Crystal; Symmetry; Case; experiment; Functional; Remark; Volume per atom [Å³ per atom]
NiO; Fm-3m; -1.5% biaxial strain in the (001) plane; unstrained NiO (Fm-3m): volume = 9.11 Å³/atom (diffraction); LDA; "not the ground state; doubtful"; 8
In5GaSbBi5; Pmm2; +2% uniaxial strain along [010]; -; PBE+D3(BJ); -; 29
InAl4P2As3; R3m; -; -; GFN1-xTB (tight binding); -; 22
willemite-II Si₃N₄; I-43d, no. 220; -; Si3N4 (P63/m): volume = 10.39 Å³/atom (150 K, diffraction); r²SCAN; -; 10
Pb₅S₂Se₂Te; I-4m2, no. 119; -; -; SevenNet-l3i5 (machine-learned potential); -; 41
AuAg₂CuIn₁₂; Pmm2, no. 25; at 2 GPa; -; r²SCAN; -; 24
PbCdSiTe₄; R3m, no. 160; -; -; SevenNet-l3i5 (machine-learned potential); -; 31
TaNbW2S4Se4; P-6m2; -1.6% biaxial strain in the (0001) plane; -; PBE+D3(BJ); -; 19